Ca3Ag2Ga (space group P4/mmm); DFT-HSE06; energy of formation -0.3 eV/atom
Al4 As3 In1 P2 (space group R3m); DFT (LDA); calculated band gap 0.7 eV
CaO3 (space group Aea2); mTASK; hole mass (harmonic mean over directions) 2.103 m_e
Mg1 Se3 Zn2 (space group P3m1); BEEF-vdW (remark: without LO-TO splitting); top optical phonon 301 cm-1
Zn2GeSiN4 (space group I-4); GAM; static permittivity 10
kesterite Cu2ZnSnSe4 (space group I-4); DFT (LDA) (remark: doubtful: it includes the strain energy of another functional's geometry); energy of formation -0.4 eV/atom; vs experiment: formation enthalpy = -391.91 kJ/mol (298 K, calorimetry from elements)
As2 Ge1 Sb1 (space group Cm); DFT-r2SCAN; density of states within about 0.2 eV of the Fermi level 0.292 states/eV per atom; mean Fermi velocity 8.031 10⁵ m/s
ordered ZnSe0.375Te0.625 (space group P3m1); DFT-PBEsol; lowest optical phonon at the zone centre (negative if imaginary) 21.42 cm⁻¹; mean lattice thermal conductivity at 300 K 8.752 W/(m K); lattice thermal conductivity across the c axis at 300 K 9.472 W/(m K); lattice thermal conductivity along the c axis at 300 K 7.312 W/(m K); mean lattice thermal conductivity at 300 K with a single isotope of each element 9.059 W/(m K)
Cu2 La1 Se4 Y1 (space group P-3m1); DFT-PBEsol; mean electron mass 0.71 m_e
rock-salt YP; DFT (LDA); Poisson's ratio (Hill average) 0.224; longitudinal speed of sound in a polycrystal 6.290 km/s; transverse speed of sound in a polycrystal 3.749 km/s; elastic Debye temperature 444.2 K
Ag2 Hg1 Pb1 Te4 (space group I-42m); DFT-HSE06; energy of formation -0.2 eV/atom
Al2 In3 N8 Sc3 (space group P2/m), uniaxial strain ∥ [010]: -2%; DFT-r2SCAN (remark: without LO-TO splitting); top optical phonon 688 cm-1
LaPt4Ag (space group P-6m2); PET-MAD-S 1.6 (machine-learned potential); lowest optical phonon at the zone centre (negative if imaginary) 27.51 cm⁻¹
Ba2SrCu3O6 (space group C2/m); DFT (LDA) (remark: doubtful: it includes the strain energy of another functional's geometry); energy of mixing from SrCuO2 and BaCuO2 in the P4/mmm structure 10.72 meV/atom
Sc6SbAs2Se3 (space group C2/m); DFT-r2SCAN; energy of formation -1.7 eV/atom
In2Al5As4P3 (space group R3m), -0.5% biaxial strain in the (0001) plane; PET-OMAD-S (machine-learned potential); energy relative to the unstrained cell 0.511 meV/atom; mean in-plane stress, positive in tension -0.721 GPa
Ca2 Ni2 Rh1 (space group Immm); AM05; energy of formation -0.2 eV/atom
In4GaN5 (space group R-3m); CAM-B3LYP; calculated smallest direct gap 4.238 eV; vs experiment: Ga0.2In0.8N (alloy, P63mc): band gap = 0.98 eV (film, 10 K, photoluminescence)
C2 Nb1 Ti1 (space group R-3m); DFT-PBEsol; resistivity times mean free path, ρλ (in the basal plane) 9.991 10⁻¹⁶ Ω m²; resistivity times mean free path, ρλ (along c) 9.554 10⁻¹⁶ Ω m²
Au1 Ca1 Li1 (space group Imm2), at 3 GPa; DFT-r2SCAN; longest distance from Li to its first shell of neighbours 3.276 Å; change in volume -6.078 %
Br4 I2 In1 Na1 Sr2 (space group P1), at 2 GPa; DFT-PBEsol; lowest optical phonon at the zone centre (negative if imaginary) 32.06 cm⁻¹; mean electronic relative permittivity 4.306; long-wavelength refractive index (mean over directions) 2.075
Pt3 Se4 Te2 (space group P-3m1); r²SCAN+rVV10; volume 23 Å³/atom
ordered Mg0.25Cd0.75Te (space group P3m1); GW (G0W0 from r²SCAN); calculated smallest direct gap 2.075 eV
Ga1 Na1 O4 Zn2 (space group I-42m), +1% biaxial strain parallel to (110); DFT-r2SCAN; calculated smallest direct gap 2.106 eV